BaMgPdPtO6 (P-31m) was studied in r²SCAN, where its ΔEf equals -1.61 eV/atom.

Within GGA-PBEsol, the chromium boride CrB2 (R-3m) is found to have a ΔEf of -0.46 eV/atom. Experiment gives CrB2 (C32, hexagonal, P6/mmm) a formation enthalpy of -31 kcal/mol.

Within r²SCAN, chalcopyrite ZnSnN2 is found to have a ΔEf of -0.08 eV/atom.

Within r2SCAN+U, the tin molybdenum oxide SnMoO4 (C2/c) is found to have a ΔEf of -1.76 eV/atom.

the bismuth telluride BiTe (R-3m) was studied in r2SCAN+rVV10, where its ΔEf equals 0.01 eV/atom. Experimentally, BiTe (P-3m1) has a formation enthalpy of -34 kJ/mol (298 K, EMF of concentration cells).

Within GGA-PBEsol, LaZnGa2AlP4O (P3m1) is found to have a ΔEf of -1.03 eV/atom.

Within r²SCAN, NaBe6Al4SbO15 (R3m) is found to have a ΔEf of -2.82 eV/atom.

Within r²SCAN, Sc4MgB4ON2 (R-3m) (no spin) is found to have a ΔEf of -1.60 eV/atom.

Ba2La2HgZnTl2 (P-4m2) was studied in r²SCAN, where its ΔEf equals -0.41 eV/atom.

the sodium lead nickel oxide Na2PbNiO4 (I2_12_12_1) was studied in r2SCAN+U, where its ΔEf equals -1.46 eV/atom.

the calcium hafnium boride CaHf3B8 (P6/mmm) was studied in LDA, where its ΔEf equals -0.89 eV/atom.

Pt2BeGa2 intermetallic (P-3m1) was studied in GGA-PBEsol, where its ΔEf equals -0.59 eV/atom.